| formula | symmetry | case | measured | functional | remark | result |
|---|---|---|---|---|---|---|
| ordered Cd₀.₅Hg₀.₅S | P3m1 | - | - | GGA-PBEsol | - | mean atomic volume 25.1 Å³/atom |
| Al₂B₂N₂AsP | P3m1 | 2:2 superlattice | - | GGA-PBEsol | doubtful: the gap is so narrow that the bands may be inverted | direction-averaged hole mass mh (harmonic mean) 0.323 m_e |
| Zr-Al-Fe compound ZrAlFe₄ | F-43m | 1:1 superlattice | - | EAM (force field) | - | mean atomic volume 13.5 Å³/atom |
| TiAl | P-3m1 | 2 + 2 superlattice | - | GGA-PBEsol | - | mean atomic volume 16.4 Å³/atom |
| CoNiSi₂Ge₂ | R3m | 2:2 superlattice | - | MACE-MPA-0 (machine-learned potential) | - | shear modulus (VRH average) 49.29 GPa; Young's modulus E in the Hill approximation 132.7 GPa; maximum zone-centre vibrational frequency of the computational cell 353.6 cm^-1; ν_VRH 0.346; polycrystalline longitudinal sound velocity 5.831 km s⁻¹; vt (polycrystal) 2.832 km s⁻¹ |
| NiAuMgZn | P4/mmm | 1 + 1 superlattice | - | GGA-PBEsol | doubtful: it includes the strain energy of another functional's geometry | heat of formation -0.27 eV atom⁻¹ |
| Sb₂Se₃ | - | sheet | - | PBE0@PBE | - | theoretical lowest direct band-gap energy E_dir 1.731 eV |
| HfZrSn2S6Se2 | P3m1 | 1 + 1 superlattice | - | SevenNet-l3i5+D3(BJ) (machine-learned potential) | - | mean atomic volume 22.9 Å³/atom |
| tantalum niobium chromium phosphide (Ta₂NbCrP₄) | Pmm2 | 1:1 superlattice | - | GGA-PBEsol | doubtful: it includes the strain energy of another functional's geometry | heat of formation -0.87 eV atom⁻¹ |
| BiSbSe₂Te | - | sheet, double layer, interlayer rotation 180°, Se at the Te top site | - | DFT-LDA | doubtful: it includes the strain energy of another functional's geometry | bilayer E_bind per unit area 0.271 J m⁻² |
| La2Pt4AlGeSi2 | P4mm | 1 + 1 superlattice | - | MS2 | - | D(E) averaged from about 0.4 eV below to about 0.4 eV above EF 0.511 states/eV per atom |
| TaS2 | - | sheet, two layers, parallel, S over S | - | rev-vdW-DF2 | - | theoretical electronic band gap 0.00 eV |
| VTeSe | - | sheet, parallel-stacked bilayer with Se in the hollow position | - | GGA-PBE | doubtful | E_vac − EF 4.75 eV |
| scandium aluminum gallium nitride (Sc₄AlGaN₆) | Pmmn | 2:2 superlattice | - | GGA-PBE | - | mean bond length at the Al site for 6-fold coordination 2.160 angstrom |
| ordered CdS₀.₅Se₀.₅ | P6₃mc | - | - | r²SCAN+rVV10 | doubtful: it includes the strain energy of another functional's geometry | heat of formation -0.75 eV atom⁻¹ |
| ScSbTe₃ | - | sheet, 2L, θ = 180°, Te atop Te | - | HSE | doubtful: the step to a band edge, which was taken from another method's bands, may not hold here | conduction band minimum below the vacuum level 3.36 eV |
| ordered Hf₁.₅Zr₁.₅CN | Pm | 2:2 superlattice | - | DFT-LDA | - | mean bond length at the Zr site for 3-fold coordination 2.261 angstrom; mean bond length at the Hf site for 3-fold coordination 2.229 angstrom |
| tungsten selenide (WSe₂) | - | sheet | - | rev-vdW-DF2 | - | a 3.299 angstrom; average nearest-neighbor distance 2.542 angstrom; thickness between the outermost atoms 3.367 angstrom |
| Ge2SnSiO8 | P1 | 1 + 1 superlattice | - | HSE03 | - | theoretical electronic band gap 4.55 eV |
| ScGaN2 | P4/mmm | - | - | SevenNet-0 (machine-learned potential) | - | mean atomic volume 10.8 Å³/atom |
| indium sulfide (InS) | - | sheet, 2L, θ = 180°, S atop S | - | LDA (VWN) | - | theoretical lowest direct band-gap energy E_dir 1.391 eV |
| Li₂TaSbS₆ | R3 | 1:1 superlattice | - | PET-OMat-S (machine-learned potential) | - | mean atomic volume 19.9 Å³/atom |
| paraelectric LiNbO₃ | R-3c | - | LiNbO3 (R3c): optical gap 3.83 eV (optical absorption) | GGA-PBEsol | - | theoretical electronic band gap 2.46 eV |
| In₂Al₂As₂BiSb | Pmm2 | 2:2 superlattice | - | rSCAN | doubtful: it includes the strain energy of another functional's geometry | heat of formation -0.27 eV atom⁻¹ |